Simulation summary

1. BaSb2B2O7 (R32): r2SCAN meta-GGA (remark: without LO-TO splitting) highest Γ-point phonon frequency 1008 cm⁻¹
2. ZnP (Pbca): r2SCAN meta-GGA (remark: without LO-TO splitting) highest Γ-point phonon frequency 463 cm⁻¹
3. CrNbO4 (I41md): r2SCAN+U (remark: without LO-TO splitting) highest Γ-point phonon frequency 828 cm⁻¹
4. Ba3CaIr2O9 (P-3m1): r2SCAN meta-GGA (remark: without LO-TO splitting) highest Γ-point phonon frequency 772 cm⁻¹
5. In2TeS2 (I41md): r2SCAN+rVV10 (remark: without LO-TO splitting) highest Γ-point phonon frequency 349 cm⁻¹
6. NiMoO4 (Cmcm): r2SCAN+U (remark: without LO-TO splitting) highest Γ-point phonon frequency 953 cm⁻¹ [lab value: NiMoO4 (C2/m): highest zone-centre phonon 961.7 cm⁻¹ (single crystal, 295 K, Raman spectroscopy)]
7. Gd6WO12 (R-3): PBEsol+U (remark: without LO-TO splitting) highest Γ-point phonon frequency 773 cm⁻¹
8. MgSb$_{2}$F$_{12}$ (P$\bar{1}$): r2SCAN+rVV10 (remark: without LO-TO splitting) highest Γ-point phonon frequency 709 cm⁻¹
9. NbPt (Pmma): r2SCAN meta-GGA (remark: without LO-TO splitting) highest Γ-point phonon frequency 204 cm⁻¹
10. CaAg2F12 (P-4m2): r2SCAN+rVV10 (remark: has imaginary modes; without LO-TO splitting) highest Γ-point phonon frequency 652 cm⁻¹
11. CsMo$_{2}$O$_{2}$(PO$_{4}$)(P$_{2}$O$_{7}$) (P2/c): r2SCAN+U (remark: without LO-TO splitting) highest Γ-point phonon frequency 1221 cm⁻¹
12. Ba$_{2}$Sm$_{2}$Fe$_{4}$O$_{11}$ (Cmmm): r2SCAN+U (remark: without LO-TO splitting) highest Γ-point phonon frequency 742 cm⁻¹
13. Ag$_{3}$(AsF$_{6}$)F$_{2}$ (C222): r2SCAN+rVV10 (remark: has imaginary modes; without LO-TO splitting) highest Γ-point phonon frequency 711 cm⁻¹
14. NiAs-type PtSn (P6$_{3}$/mmc): r2SCAN meta-GGA (remark: without LO-TO splitting) highest Γ-point phonon frequency 188 cm⁻¹
15. CdZnGe$_{2}$As$_{4}$ (I$\bar{4}$): r2SCAN meta-GGA (remark: without LO-TO splitting) highest Γ-point phonon frequency 267 cm⁻¹
16. CaAsP (Pm): r2SCAN meta-GGA (remark: without LO-TO splitting) highest Γ-point phonon frequency 358 cm⁻¹
17. ZnRhF6 (R-3): PBEsol+U (remark: without LO-TO splitting) highest Γ-point phonon frequency 605 cm⁻¹
18. pyrochlore Tm$_{2}$Ru$_{2}$O$_{7}$: r2SCAN meta-GGA (remark: without LO-TO splitting) highest Γ-point phonon frequency 719 cm⁻¹
19. SrGeF6 (R-3): r2SCAN meta-GGA (remark: without LO-TO splitting) highest Γ-point phonon frequency 631 cm⁻¹
20. Ba$_{2}$Cu$_{2}$P$_{2}$Te$_{2}$O$_{13}$ (C2/c): r2SCAN meta-GGA (remark: without LO-TO splitting) highest Γ-point phonon frequency 1112 cm⁻¹
21. Cu$_{2}$HgSnTeS$_{3}$ (Cm): r2SCAN meta-GGA (remark: without LO-TO splitting) highest Γ-point phonon frequency 322 cm⁻¹
22. CaZnGe$_{2}$O$_{6}$ (C2/c): r2SCAN meta-GGA (remark: without LO-TO splitting) highest Γ-point phonon frequency 875 cm⁻¹ [lab value: highest zone-centre phonon 850.6 cm⁻¹ (polycrystal, 298 K, Raman spectroscopy)]
23. Ba2MgSb2 (Cmc21): r2SCAN+rVV10 (remark: without LO-TO splitting) highest Γ-point phonon frequency 235 cm⁻¹
24. MnInHfS$_{3}$ (Cmcm): r2SCAN meta-GGA (remark: without LO-TO splitting) highest Γ-point phonon frequency 363 cm⁻¹
25. Ta2Se3 (P21/m): r2SCAN meta-GGA (remark: has imaginary modes; without LO-TO splitting) highest Γ-point phonon frequency 282 cm⁻¹
26. AgScTe$_{2}$ (P$\bar{4}$2$_{1}$m): r2SCAN+rVV10 (remark: without LO-TO splitting) highest Γ-point phonon frequency 201 cm⁻¹
27. Gd2Ni2O5 (P4/mmm): r2SCAN+U (remark: has imaginary modes; without LO-TO splitting) highest Γ-point phonon frequency 710 cm⁻¹
28. Si2ON2 (Cmc21): r2SCAN meta-GGA (remark: without LO-TO splitting) highest Γ-point phonon frequency 1081 cm⁻¹
29. LaAgZnF$_{6}$ (P4$_{2}$nm): r2SCAN meta-GGA (remark: has imaginary modes; without LO-TO splitting) highest Γ-point phonon frequency 498 cm⁻¹
30. α-quartz-type BeF$_{2}$: r2SCAN meta-GGA (remark: without LO-TO splitting) highest Γ-point phonon frequency 878 cm⁻¹
31. C$_{22}$H$_{24}$CuN$_{4}$O$_{4}$ (P$\bar{1}$): r2SCAN+rVV10 (remark: without LO-TO splitting) highest Γ-point phonon frequency 3251 cm⁻¹
32. SrLaZnRuO$_{6}$ (Pc): r2SCAN meta-GGA (remark: without LO-TO splitting) highest Γ-point phonon frequency 711 cm⁻¹